| compound | symmetry | measured | method | result |
|---|---|---|---|---|
| CdPdLa | P-62m | - | r²SCAN | r2SCAN plasma frequency 3.36 eV; ρ(300 K) for 8 nm × 8 nm wire from r2SCAN 42.7 micro-ohm cm; ρph(77 K) from Ziman's formula with r2SCAN 11.18 micro-ohm cm; temperature coefficient of resistivity (TCR) due to electron-phonon scattering at 300 K, calculated with r2SCAN 0.34 % per K; Drude scattering time τ at 300 K 8.3 fs; resistivity ratio of the least conductive to the most conductive direction at the r2SCAN level 1.9 |
| SnThPo | I4/mmm | - | r²SCAN | r2SCAN plasma frequency 2.80 eV; ρ(300 K) for 8 nm × 8 nm wire from r2SCAN 69.9 micro-ohm cm; ρph(77 K) from Ziman's formula with r2SCAN 5.75 micro-ohm cm; temperature coefficient of resistivity (TCR) due to electron-phonon scattering at 300 K, calculated with r2SCAN 0.35 % per K; Drude scattering time τ at 300 K 21.8 fs; resistivity ratio of the least conductive to the most conductive direction at the r2SCAN level 5.35 |
| CrB-type PtTh | - | - | r²SCAN | r2SCAN plasma frequency 5.13 eV; ρ(300 K) for 8 nm × 8 nm wire from r2SCAN 24.8 micro-ohm cm; ρph(77 K) from Ziman's formula with r2SCAN 3.26 micro-ohm cm; temperature coefficient of resistivity (TCR) due to electron-phonon scattering at 300 K, calculated with r2SCAN 0.34 % per K; Drude relaxation time at 300 K (r2SCAN) 12.6 fs; resistivity ratio of the least conductive to the most conductive direction at the r2SCAN level 1.22 |
| In3Th | Pm-3m | - | r²SCAN | r2SCAN plasma frequency 6.50 eV; ρ(300 K) for 8 nm × 8 nm wire from r2SCAN 22.9 micro-ohm cm; ρph(77 K) from Ziman's formula with r2SCAN 1.98 micro-ohm cm; temperature coefficient of resistivity (TCR) due to electron-phonon scattering at 300 K, calculated with r2SCAN 0.34 % per K; Drude relaxation time at 300 K (r2SCAN) 12.3 fs; resistivity ratio of the least conductive to the most conductive direction at the r2SCAN level 1 |
| In2AuZr | P4/mmm | - | r²SCAN | r2SCAN plasma frequency 4.62 eV; ρ(300 K) for 8 nm × 8 nm wire from r2SCAN 31.5 micro-ohm cm; ρph(77 K) from Ziman's formula with r2SCAN 4.33 micro-ohm cm; temperature coefficient of resistivity (TCR) due to electron-phonon scattering at 300 K, calculated with r2SCAN 0.346 % per K; Drude relaxation time at 300 K (r2SCAN) 10.8 fs; resistivity ratio of the least conductive to the most conductive direction at the r2SCAN level 1.33 |
| SnAs3 | R-3m | - | r²SCAN | r2SCAN plasma frequency 3.88 eV; ρ(300 K) for 8 nm × 8 nm wire from r2SCAN 45.2 micro-ohm cm; ρph(77 K) from Ziman's formula with r2SCAN 5.24 micro-ohm cm; temperature coefficient of resistivity (TCR) due to electron-phonon scattering at 300 K, calculated with r2SCAN 0.35 % per K; Drude relaxation time at 300 K (r2SCAN) 11.5 fs; maximum-to-minimum directional resistivity ratio 1.64 |
| HfGeS | P4/nmm | - | r²SCAN | r2SCAN plasma frequency 3.10 eV; ρ(300 K) for 8 nm × 8 nm wire from r2SCAN 54.6 micro-ohm cm; ρph(77 K) from Ziman's formula with r2SCAN 2.83 micro-ohm cm; temperature coefficient of the phonon-limited resistivity at 300 K 0.37 % per K; Drude relaxation time at 300 K (r2SCAN) 24.0 fs; resistivity ratio of the least conductive to the most conductive direction at the r2SCAN level 10.77 |
| NaRe3O9 | P-3m1 | - | r²SCAN | r2SCAN plasma frequency 5.78 eV; ρ(300 K) for 8 nm × 8 nm wire from r2SCAN 20.5 micro-ohm cm; electron-phonon resistivity at 77 K in the Ziman approximation 0.40 micro-ohm cm; temperature coefficient of resistivity (TCR) due to electron-phonon scattering at 300 K, calculated with r2SCAN 0.543 % per K; Drude relaxation time at 300 K (r2SCAN) 23.6 fs; resistivity ratio of the least conductive to the most conductive direction at the r2SCAN level 1.08 |
| GaYb | Pm-3m | - | r²SCAN | r2SCAN plasma frequency 4.64 eV; ρ(300 K) for 8 nm × 8 nm wire from r2SCAN 24.3 micro-ohm cm; electron-phonon resistivity at 77 K in the Ziman approximation 3.07 micro-ohm cm; temperature coefficient of resistivity (TCR) due to electron-phonon scattering at 300 K, calculated with r2SCAN 0.346 % per K; Drude relaxation time at 300 K (r2SCAN) 14.9 fs; resistivity ratio of the least conductive to the most conductive direction at the r2SCAN level 1 |
| L12 yttrium trialuminide | - | - | r²SCAN | r2SCAN plasma frequency 5.96 eV; ρ(300 K) for 8 nm × 8 nm wire from r2SCAN 29.5 micro-ohm cm; ρph(77 K) from Ziman's formula with r2SCAN 0.86 micro-ohm cm; temperature coefficient of the phonon-limited resistivity at 300 K 0.386 % per K; Drude relaxation time at 300 K (r2SCAN) 16.8 fs; resistivity ratio of the least conductive to the most conductive direction at the r2SCAN level 1 |
| BiZrTh | I4/mmm | - | r²SCAN | r2SCAN plasma frequency 2.96 eV; ρ(300 K) for 8 nm × 8 nm wire from r2SCAN 53.7 micro-ohm cm; ρph(77 K) from Ziman's formula with r2SCAN 8.12 micro-ohm cm; temperature coefficient of resistivity (TCR) due to electron-phonon scattering at 300 K, calculated with r2SCAN 0.35 % per K; Drude scattering time τ at 300 K 13.1 fs; resistivity ratio of the least conductive to the most conductive direction at the r2SCAN level 3.7 |
| AlCoTh | P-62m | - | r²SCAN | r2SCAN plasma frequency 3.26 eV; ρ(300 K) for 8 nm × 8 nm wire from r2SCAN 38.4 micro-ohm cm; ρph(77 K) from Ziman's formula with r2SCAN 9.48 micro-ohm cm; temperature coefficient of the phonon-limited resistivity at 300 K 0.35 % per K; Drude relaxation time at 300 K (r2SCAN) 9.0 fs; resistivity ratio of the least conductive to the most conductive direction at the r2SCAN level 2.51 |
| Pt5MgSi | P4/mmm | - | r²SCAN | r2SCAN plasma frequency 5.45 eV; ρ(300 K) for 8 nm × 8 nm wire from r2SCAN 21.5 micro-ohm cm; ρph(77 K) from Ziman's formula with r2SCAN 2.62 micro-ohm cm; temperature coefficient of the phonon-limited resistivity at 300 K 0.35 % per K; Drude relaxation time at 300 K (r2SCAN) 12.0 fs; resistivity ratio of the least conductive to the most conductive direction at the r2SCAN level 1.07 |
| MgNi2Sb | Fm-3m | - | r²SCAN | r2SCAN plasma frequency 5.72 eV; ρ(300 K) for 8 nm × 8 nm wire from r2SCAN 36.4 micro-ohm cm; ρph(77 K) from Ziman's formula with r2SCAN 4.08 micro-ohm cm; temperature coefficient of resistivity (TCR) due to electron-phonon scattering at 300 K, calculated with r2SCAN 0.34 % per K; Drude relaxation time at 300 K (r2SCAN) 7.7 fs; resistivity ratio of the least conductive to the most conductive direction at the r2SCAN level 1 |
| AgRhTi4 | P4/mmm | - | r²SCAN | r2SCAN plasma frequency 3.39 eV; ρ(300 K) for 8 nm × 8 nm wire from r2SCAN 36.9 micro-ohm cm; ρph(77 K) from Ziman's formula with r2SCAN 3.33 micro-ohm cm; temperature coefficient of resistivity (TCR) due to electron-phonon scattering at 300 K, calculated with r2SCAN 0.37 % per K; Drude relaxation time at 300 K (r2SCAN) 17.6 fs; resistivity ratio of the least conductive to the most conductive direction at the r2SCAN level 1.92 |
| Pd2SrGe2 | I4/mmm | - | r²SCAN | r2SCAN plasma frequency 5.43 eV; ρ(300 K) for 8 nm × 8 nm wire from r2SCAN 35.5 micro-ohm cm; ρph(77 K) from Ziman's formula with r2SCAN 6.38 micro-ohm cm; temperature coefficient of resistivity (TCR) due to electron-phonon scattering at 300 K, calculated with r2SCAN 0.345 % per K; Drude relaxation time at 300 K (r2SCAN) 5.4 fs; maximum-to-minimum directional resistivity ratio 1.40 |
| OsRe3 | P6_3/mmc | - | r²SCAN | r2SCAN plasma frequency 6.90 eV; ρ(300 K) for 8 nm × 8 nm wire from r2SCAN 16.1 micro-ohm cm; ρph(77 K) from Ziman's formula with r2SCAN 2.36 micro-ohm cm; temperature coefficient of resistivity (TCR) due to electron-phonon scattering at 300 K, calculated with r2SCAN 0.36 % per K; Drude relaxation time at 300 K (r2SCAN) 6.7 fs; maximum-to-minimum directional resistivity ratio 1.59 |
| LaAu5In | I-4m2 | - | r²SCAN | r2SCAN plasma frequency 4.67 eV; ρ(300 K) for 8 nm × 8 nm wire from r2SCAN 42.5 micro-ohm cm; ρph(77 K) from Ziman's formula with r2SCAN 6.89 micro-ohm cm; temperature coefficient of resistivity (TCR) due to electron-phonon scattering at 300 K, calculated with r2SCAN 0.34 % per K; Drude relaxation time at 300 K (r2SCAN) 7.3 fs; resistivity ratio of the least conductive to the most conductive direction at the r2SCAN level 1.17 |
| TaHfCN | R3m | - | r²SCAN | r2SCAN plasma frequency 6.98 eV; ρ(300 K) for 8 nm × 8 nm wire from r2SCAN 29.5 micro-ohm cm; ρph(77 K) from Ziman's formula with r2SCAN 3.79 micro-ohm cm; temperature coefficient of resistivity (TCR) due to electron-phonon scattering at 300 K, calculated with r2SCAN 0.393 % per K; Drude relaxation time at 300 K (r2SCAN) 4.3 fs; maximum-to-minimum directional resistivity ratio 1.69 |
| InTi2H2 | I4/mmm | - | r²SCAN | r2SCAN plasma frequency 3.78 eV; ρ(300 K) for 8 nm × 8 nm wire from r2SCAN 29.4 micro-ohm cm; ρph(77 K) from Ziman's formula with r2SCAN 3.09 micro-ohm cm; temperature coefficient of resistivity (TCR) due to electron-phonon scattering at 300 K, calculated with r2SCAN 0.384 % per K; Drude scattering time τ at 300 K 13.2 fs; resistivity ratio of the least conductive to the most conductive direction at the r2SCAN level 4.99 |
| HgSc2H2 | I4/mmm | - | r²SCAN | r2SCAN plasma frequency 3.84 eV; ρ(300 K) for 8 nm × 8 nm wire from r2SCAN 32.9 micro-ohm cm; ρph(77 K) from Ziman's formula with r2SCAN 6.65 micro-ohm cm; temperature coefficient of the phonon-limited resistivity at 300 K 0.355 % per K; Drude relaxation time at 300 K (r2SCAN) 10.2 fs; resistivity ratio of the least conductive to the most conductive direction at the r2SCAN level 2.47 |
| ThSbSe | P4/nmm | - | r²SCAN | r2SCAN plasma frequency 4.47 eV; ρ(300 K) for 8 nm × 8 nm wire from r2SCAN 32.4 micro-ohm cm; ρph(77 K) from Ziman's formula with r2SCAN 4.11 micro-ohm cm; temperature coefficient of resistivity (TCR) due to electron-phonon scattering at 300 K, calculated with r2SCAN 0.35 % per K; Drude relaxation time at 300 K (r2SCAN) 11.6 fs; maximum-to-minimum directional resistivity ratio 18.28 |
| perovskite PdCaH3 | Pm-3m | - | r²SCAN | r2SCAN plasma frequency 5.76 eV; ρ(300 K) for 8 nm × 8 nm wire from r2SCAN 8.5 micro-ohm cm; ρph(77 K) from Ziman's formula with r2SCAN 0.17 micro-ohm cm; temperature coefficient of resistivity (TCR) due to electron-phonon scattering at 300 K, calculated with r2SCAN 0.78 % per K; Drude relaxation time at 300 K (r2SCAN) 34.4 fs; resistivity ratio of the least conductive to the most conductive direction at the r2SCAN level 1 |
| Heusler SnNi2Lu | Fm-3m | - | r²SCAN | r2SCAN plasma frequency 4.00 eV; ρ(300 K) for 8 nm × 8 nm wire from r2SCAN 58.6 micro-ohm cm; ρph(77 K) from Ziman's formula with r2SCAN 9.63 micro-ohm cm; temperature coefficient of resistivity (TCR) due to electron-phonon scattering at 300 K, calculated with r2SCAN 0.34 % per K; Drude relaxation time at 300 K (r2SCAN) 6.6 fs; resistivity ratio of the least conductive to the most conductive direction at the r2SCAN level 1 |
| TlPd5P | P4/mmm | - | r²SCAN | r2SCAN plasma frequency 3.28 eV; ρ(300 K) for 8 nm × 8 nm wire from r2SCAN 34.3 micro-ohm cm; ρph(77 K) from Ziman's formula with r2SCAN 2.49 micro-ohm cm; temperature coefficient of resistivity (TCR) due to electron-phonon scattering at 300 K, calculated with r2SCAN 0.36 % per K; Drude relaxation time at 300 K (r2SCAN) 32.9 fs; maximum-to-minimum directional resistivity ratio 1.67 |
| Cu4CsS3 | P4/mmm | - | r²SCAN | r2SCAN plasma frequency 2.01 eV; ρ(300 K) for 8 nm × 8 nm wire from r2SCAN 91.1 micro-ohm cm; ρph(77 K) from Ziman's formula with r2SCAN 19.58 micro-ohm cm; temperature coefficient of resistivity (TCR) due to electron-phonon scattering at 300 K, calculated with r2SCAN 0.35 % per K; Drude scattering time τ at 300 K 12.1 fs; resistivity ratio of the least conductive to the most conductive direction at the r2SCAN level 17.30 |
| Li2CuP | P63/mmc | - | r²SCAN | r2SCAN plasma frequency 2.56 eV; ρ(300 K) for 8 nm × 8 nm wire from r2SCAN 55.1 micro-ohm cm; ρph(77 K) from Ziman's formula with r2SCAN 2.76 micro-ohm cm; temperature coefficient of resistivity (TCR) due to electron-phonon scattering at 300 K, calculated with r2SCAN 0.41 % per K; Drude relaxation time at 300 K (r2SCAN) 25.6 fs; resistivity ratio of the least conductive to the most conductive direction at the r2SCAN level 3.27 |
| Th4PdAg | I422 | - | r²SCAN | r2SCAN plasma frequency 3.58 eV; ρ(300 K) for 8 nm × 8 nm wire from r2SCAN 55.9 micro-ohm cm; ρph(77 K) from Ziman's formula with r2SCAN 14.36 micro-ohm cm; temperature coefficient of resistivity (TCR) due to electron-phonon scattering at 300 K, calculated with r2SCAN 0.34 % per K; Drude relaxation time at 300 K (r2SCAN) 6.0 fs; maximum-to-minimum directional resistivity ratio 1.70 |
| RhMgH | Pmma | - | r²SCAN | r2SCAN plasma frequency 4.52 eV; ρ(300 K) for 8 nm × 8 nm wire from r2SCAN 21.6 micro-ohm cm; ρph(77 K) from Ziman's formula with r2SCAN 1.45 micro-ohm cm; temperature coefficient of resistivity (TCR) due to electron-phonon scattering at 300 K, calculated with r2SCAN 0.429 % per K; Drude relaxation time at 300 K (r2SCAN) 19.0 fs; maximum-to-minimum directional resistivity ratio 1.72 |
| rhenium trioxide (ReO3) | P6_322 | ReO3 (Pm-3m): plasma energy = 5.5 eV (by Drude analysis of optical data, on a bulk sample) | r²SCAN | r2SCAN plasma frequency 3.36 eV; ρ(300 K) for 8 nm × 8 nm wire from r2SCAN 41.0 micro-ohm cm; ρph(77 K) from Ziman's formula with r2SCAN 1.34 micro-ohm cm; temperature coefficient of resistivity (TCR) due to electron-phonon scattering at 300 K, calculated with r2SCAN 0.51 % per K; Drude scattering time τ at 300 K 24.6 fs; resistivity ratio of the least conductive to the most conductive direction at the r2SCAN level 1.27 |
| Sc2RuIn | P4/mmm | - | r²SCAN | r2SCAN plasma frequency 4.32 eV; ρ(300 K) for 8 nm × 8 nm wire from r2SCAN 15.8 micro-ohm cm; ρph(77 K) from Ziman's formula with r2SCAN 2.21 micro-ohm cm; temperature coefficient of resistivity (TCR) due to electron-phonon scattering at 300 K, calculated with r2SCAN 0.36 % per K; Drude relaxation time at 300 K (r2SCAN) 19.4 fs; maximum-to-minimum directional resistivity ratio 2.05 |
| RuRbAs | P4/nmm | - | r²SCAN | r2SCAN plasma frequency 2.38 eV; ρ(300 K) for 8 nm × 8 nm wire from r2SCAN 50.2 micro-ohm cm; ρph(77 K) from Ziman's formula with r2SCAN 5.55 micro-ohm cm; temperature coefficient of resistivity (TCR) due to electron-phonon scattering at 300 K, calculated with r2SCAN 0.36 % per K; Drude relaxation time at 300 K (r2SCAN) 24.8 fs; resistivity ratio of the least conductive to the most conductive direction at the r2SCAN level 3.6 |